{"formula": "XeC2O4F2", "sg": "C2/m", "case": "at 6 GPa", "xc": "SCAN+rVV10", "computed Eg^dir [eV]": 3.205}
{"formula": "VW3Se6Te2", "sg": "P-6m2", "xc": "DFT (LDA)", "remark": "doubtful: it includes the strain energy of another functional's geometry", "formation energy from the elements [eV per atom]": -0.50}
{"formula": "Au5Sn", "sg": "R32", "case": "(11-20) biaxial strain, ε = -4.5%", "xc": "DFT-r2SCAN", "average volume per atom [Å3/atom]": 18.6, "experimental value": "unstrained Au5Sn (R32): volume 17.88 Å³/atom (diffraction)"}
{"formula": "Fe6Co5Ni", "sg": "Immm", "xc": "DFT-r2SCAN", "net spin moment [μ_B/atom]": 2.34}
{"formula": "MoPd3Si5", "sg": "P3m1", "xc": "r2SCAN+rVV10", "average volume per atom [Å3/atom]": 16.0}
{"formula": "Au2In2Sn", "sg": "P3m1", "xc": "PET-OMAD-S (machine-learned potential)", "average volume per atom [Å3/atom]": 23.6}
{"formula": "C2H18CdN2O12S2", "sg": "P-1", "xc": "HSE06+D3", "longest O–neighbour distance in the first coordination sphere [angstrom]": 1.480}
{"formula": "ScIrCo2", "sg": "P4/mmm", "case": "on the lattice of ScIrRh2", "xc": "LAK", "computed energy band gap [eV]": 0.00}
{"formula": "MgMnTeO6", "sg": "P312", "case": "external pressure of 4 GPa", "xc": "DFT-HSE06", "remark": "not the ground state", "max. atomic spin moment ms [Bohr magnetons]": 2.890}
{"formula": "Cs3NaS2", "sg": "P-4m2", "xc": "DFT-PBEsol", "mh* (harmonic average over directions) [m_e]": 1.958}
{"formula": "CdZnTe2", "sg": "P-4m2", "xc": "AM05", "computed energy band gap [eV]": 0.90}
{"formula": "Ag3Rh3Ir6Al4", "sg": "Cm", "xc": "MACE-MPA-0 (machine-learned potential)", "incompressibility [GPa]": 195}
{"formula": "Nb2SbO7F", "sg": "Cmmm", "case": "+1.5% biaxial strain in the (001) plane", "xc": "DFT-PBEsol", "average volume per atom [Å3/atom]": 12.3}
{"formula": "Cd3S2Te", "sg": "P6_3mc", "xc": "Stillinger-Weber (force field)", "C44 [GPa]": 28.98, "VRH Poisson's ratio": 0.261, "longitudinal wave velocity of the polycrystalline aggregate [km/s]": 4.194, "transverse elastic wave velocity in the polycrystal [km/s]": 2.384, "θD^el [K]": 261.1}
{"formula": "Hf2CoIn", "sg": "P4/mmm", "case": "alternating spin-up and spin-down (110) planes", "xc": "PBEsol+SOC", "net spin moment [μ_B/atom]": 0.00}
{"formula": "CoRhCl6", "sg": "R-3", "case": "external pressure of 6 GPa", "xc": "DFT-r2SCAN", "remark": "doubtful: the run may have ended in a false, metastable or unconverged electronic or spin state", "(V − V0)/V0 [%]": -9.558}
{"formula": "NbMoAl6", "sg": "P4/mmm", "case": "[001] axis strained by -4.5%, remaining dimensions unchanged", "xc": "DFT-PBEsol", "computed energy band gap [eV]": 0.00}
{"formula": "Nb15In", "sg": "Pm-3m", "xc": "MS-B86bl", "electronic density of states near the Fermi level (within about 0.4 eV) [states/eV per atom]": 1.101}
{"formula": "NbGa", "sg": "Pnma", "xc": "DFT-HSE06", "average volume per atom [Å3/atom]": 16.5}
{"formula": "Sr3Ca3Zn2", "sg": "P2/m", "xc": "WC", "remark": "doubtful: it includes the strain energy of another functional's geometry", "formation energy from the elements [eV per atom]": -0.02}
{"formula": "UGa3", "sg": "Pm-3m", "xc": "DFT (LDA)", "formation energy from the elements [eV per atom]": -0.17, "experimental value": "formation enthalpy -153 kJ/mol (298.15 K, liquid gallium solution calorimetry)"}
{"formula": "RhPt2Cu4Ni", "sg": "I4/mmm", "xc": "DFT-PBEsol", "electronic density of states near the Fermi level (within about 0.2 eV) [states/eV per atom]": 1.419}
{"formula": "InGa2Al4P7", "sg": "Imm2", "xc": "revTPSS", "computed Eg^dir [eV]": 1.443}
{"formula": "WMoIr2Co4", "sg": "Amm2", "case": "(001) biaxial strain, ε = -0.5%", "xc": "DFT-PBEsol", "electronic density of states near the Fermi level (within about 0.2 eV) [states/eV per atom]": 0.791, "spin polarisation in the vicinity of the Fermi level [%]": 5.37, "max. atomic spin moment ms [Bohr magnetons]": 0.447, "elastic strain energy [meV/atom]": 1.142, "direction-averaged in-plane stress σip (positive for tension) [GPa]": -2.991}